| Formula | Symmetry | Case | Method | Remark | Result | measured |
|---|---|---|---|---|---|---|
| In3AlAsSb3 | Amm2 | - | HSE | - | average volume per atom 31.9 Å³/atom | - |
| rhombohedral BaCN₂ | R3̄m | - | r²SCAN | without LO-TO splitting | highest phonon wavenumber at q = 0 (without LO–TO splitting) 2033 1/cm | BaCN2 (tetragonal, I4/mcm): highest zone-centre phonon 1960 cm⁻¹ (powder, FT-IR) |
| trigonal BeZn₂S₃ | P3m1 | P = 1 GPa | PBEsol+U+D3(BJ)-ATM | - | computed bandgap 2.91 eV | - |
| monoclinic Cu₂CdSiSSe₃ | Cm | - | HSE | - | average volume per atom 21.9 Å³/atom | - |